Simulation summary

compound  space group  case  method  result  observed
beta-copper(I) gallium oxide  -  -  r²SCAN+rVV10  atomic volume 12 Å3/atom  volume 11.90 Å³/atom (293 K, diffraction)
MnAs₄O₇  P1  neutral O-site vacancy (VO)  r²SCAN+U  change in net spin moment caused by a single vacancy 0.00 μB  -